Simulation summary

| Compound | Space group | System | Method | Remark | Result | measured |
|---|---|---|---|---|---|---|
| SrGeTeO6 | P312, no. 149 | - | DFT (PBEsol) | - | volume 13.5 Å³ per atom | volume = 13.34 Å³/atom (diffraction) |
| Cu2CdSiS2Se2 | Fmm2, no. 42 | (110) slab, 11.1 Å film | HISS | - | calculated band gap 1.92 eV | - |
| PdAu3Ag5Sn3 | P3m1, no. 156 | neutral missing palladium atom, 48-atom cell | r2SCAN meta-GGA | - | mean outward shift of the defect site's first shell of neighbours -0.047 Å; largest shift of a host atom 0.106 Å | - |
| Nb3TeI7 | P3m1, no. 156 | free-standing 2D crystal, 3 layers | HSE06+D3(BJ) | doubtful | ionization potential 3.94 eV | - |
| Hf4Ta11NbC12 | R3m | - | r2SCAN meta-GGA | - | density of states within about 0.4 eV of the Fermi level 0.381 states/eV per atom | - |
| CsLaTe2 | R3m, no. 160 | (11-20) slab, 7.0 Å film | PBEsol+D3(BJ) | doubtful: it includes the strain energy of another functional's geometry | surface energy 0.69 J/m² | - |
| Ti2Ni-type Hf2Rh | - | - | MS-B86bl | - | density of states within about 0.4 eV of the Fermi level 0.871 states/eV per atom | - |
| Y2Sc3InN6 | P2/m | As substituting for N (next to 4 Sc and 2 Y), 1 in 12 | r2SCAN meta-GGA | - | lattice constant a 5.861 Å; lattice constant b 3.359 Å; lattice constant c 8.203 Å; mean distance from the doped site to its 6 nearest neighbours 2.544 Å; change in volume per atom 5.840 % | - |
| Sr2TaO4 | I4/mmm, no. 139 | - | DFT (PBEsol) | - | elastic constant C33 255.2 GPa; elastic constant C44 52.01 GPa; Poisson's ratio (Hill average) 0.303; longitudinal speed of sound in a polycrystal 5.782 km/s; transverse speed of sound in a polycrystal 3.074 km/s; elastic Debye temperature 420.9 K | - |
| InNbO3 | R-3 | sheet, 2 layers | r²SCAN+rVV10 | - | ionization potential 4.39 eV | - |
| Pt9In2Bi | P4/mmm | Sn substituting for Bi, 1 in 4 | r2SCAN meta-GGA | - | substitution energy -1.44 eV | - |
| gadolinium ditelluride | P4/nmm, no. 129 | - | HSE06 hybrid DFT | - | net moment 2.30 μB per atom | - |
| BaPt2Ga2 | P4/nmm | (100) surface, 4.4 Å film | HSE06 hybrid DFT | doubtful | work function 3.11 eV | - |
| Zr3CoSi2 | Pnma, no. 62 | (001) slab, 10.3 Å film | r²SCAN+rVV10 | - | density of states within about 0.2 eV of the Fermi level 0.769 states/eV per atom | - |
| NiNbP2 | P6_3/mmc, no. 194 | (10-10) slab, 11.6 Å film | DFT (PBEsol) | - | work function 4.91 eV | - |
| Hf2Ta2AlC3 | P6_3/mmc, no. 194 | - | PET-OMAD-S (machine-learned potential) | - | shear modulus (Hill average) 136.3 GPa; Young's modulus (Hill average) 332.9 GPa; elastic constant C11 362.7 GPa; elastic constant C12 104.5 GPa; elastic constant C13 127.3 GPa; elastic constant C33 345.9 GPa | - |
| Mg2ZnSi | Amm2, no. 38 | (010) slab, 5.8 Å film | WC | - | density of states within about 0.2 eV of the Fermi level 0.445 states/eV per atom | - |
| B20 nickel monosilicide | P2_13, no. 198 | (001) slab, 8.9 Å film | HSE06 hybrid DFT | doubtful: it includes the strain energy of another functional's geometry | surface energy 0.93 J/m² | - |
| ordered Sn0.4Ge0.6S0.4Se0.6 | Cm, no. 8 | lithium on the germanium site (site 1 of 3), 1 in 9 | HSE06 hybrid DFT | doubtful: it includes the strain energy of another functional's geometry | substitution energy -2.19 eV | - |
| ordered CaTlSBr0.5Cl0.5 | Pm, no. 6 | - | vdW-DF-C09 | doubtful: it includes the strain energy of another functional's geometry | energy of mixing from CaTlSCl and CaTlSBr in the R3m structure 1.168 meV/atom | - |
| Rb2NiS2 | Immm, no. 71 | (100) slab, 10.3 Å film | PET-OMat-S (machine-learned potential) | - | surface energy 0.56 J/m² | - |
| ordered CuGa0.5Al0.5SSe | C2, no. 5 | chlorine on the sulfur site, 12.5% Cl | r2SCAN meta-GGA | - | net spin moment of the cell 1 μB; largest spin moment on one atom 0.261 μB | - |
| beta-molybdenum digermanide | - | - | r2SCAN meta-GGA | - | lattice constant a 3.320 Å; lattice constant c 8.192 Å; density 8.874 g/cm³; mean distance to the nearest neighbour 2.664 Å; mean distance from Mo to its 10 nearest neighbours 2.710 Å | a = 3.31 Å (MoSi2 type, high-temperature phase), density = 8.91 g/cm³ (β, MoSi2 type, X-ray) |
| Ba5SrMg4 | P4/mmm | Li substituting for Mg (site 1 of 2), 1 in 16 | DFT (PBEsol) | - | density of states within about 0.4 eV of the Fermi level 1.091 states/eV per atom | - |
| Sc6RuGa2 | P-62m, no. 189 | (10-10) slab, 6.6 Å film | r2SCAN meta-GGA | - | work function 3.42 eV | - |
| PtSSe | - | Br substituting for Se in a sheet, 1 in 12 | mBEEF | - | calculated widest gap near the Fermi level 1.547 eV | - |
| cubic Laves phase NbCo2 | - | hafnium on the cobalt site, 1 in 16 | r2SCAN meta-GGA | - | density of states within about 0.4 eV of the Fermi level 1.370 states/eV per atom | - |
| CrMnO4 | Cmcm, no. 63 | indium on the chromium site, 1 in 6 | DFT (PBEsol) | not the ground state; doubtful: the moment doesn't fit the electron count, so bands are partly filled on this k-mesh | calculated gap between filled and empty levels 0.000 eV | - |
| RuRh2Ga3 | P-3m1, no. 164 | gold on the ruthenium site, 16.7% Au | r2SCAN meta-GGA | - | density of states within about 0.4 eV of the Fermi level 0.230 states/eV per atom | - |
| Ni3Sb2As2 | P21/c | (010) surface, 9.5 Å film | BLYP | - | work function 4.20 eV | - |
| Al4Zr2C5 | R-3m, no. 166 | nitrogen on the carbon site (next to 5 Al), 1 in 15 | r²SCAN+D3(BJ)-ATM | - | density of states within about 0.4 eV of the Fermi level 0.090 states/eV per atom | - |
| lutetium cobalt oxide perovskite | Pnma, no. 62 | (100) slab, 8.1 Å film | HSE06 hybrid DFT | - | electron affinity 4.11 eV | - |